First-principles data

triclinic CuPt2F12 (space group P-1) | r²SCAN+U+rVV10 | net magnetization: 0.20 μB/atom
orthorhombic ZnNiSnO(PO4)2 (space group Pnma) | r²SCAN+U | net magnetization: 0.14 μB/atom
trigonal MgNiMnF6 (space group P-31c) | r²SCAN+U | net magnetization: 0.33 μB/atom
tetragonal Na2SrGdF8 (space group I-4m2) | DFT-r2SCAN | net magnetization: 0.50 μB/atom
RbLi2PuBr6 (space group R3) | r²SCAN+rVV10 | net magnetization: 0.50 μB/atom
triclinic C10H14CuN2O7S2 (space group P-1) | r²SCAN+rVV10 | net magnetization: 0.00 μB/atom
tetragonal Ti2MnCoPt2Al2 (space group P-4m2) | DFT-r2SCAN | net magnetization: 0.00 μB/atom
cubic Rb2NaVCl6 (space group Fm-3m) | r²SCAN+U+rVV10 | net magnetization: 0.20 μB/atom
tetragonal Fe2Al3 (space group I4/mmm) | DFT-r2SCAN | net magnetization: 0.00 μB/atom
LaYSi2 (space group Amm2) | DFT-r2SCAN | net magnetization: 0.00 μB/atom
cubic MgNbFe4 (space group F-43m) | DFT-r2SCAN | net magnetization: 1.19 μB/atom
tetragonal Ti2RhPd9 (space group P4/mmm) | DFT-r2SCAN | net magnetization: 0.00 μB/atom
rhombohedral LaNb2Ni9 (space group R-3m) | DFT-r2SCAN | net magnetization: 0.00 μB/atom
monoclinic K3Ba2UO6 (space group C2/m) | r²SCAN+U | net magnetization: 0.08 μB/atom
tetragonal CeCuGa3 (space group I4mm) | DFT-r2SCAN | net magnetization: 0.00 μB/atom [measured: CeCuGa3 (tetragonal BaAl4-type, Cu/Ga disordered, I4/mmm): saturation moment per atom = 0.28 μB (single crystal, 2 K, SQUID magnetisation)]
orthorhombic iron(III) molybdate | r²SCAN+U | net magnetization: 0.00 μB/atom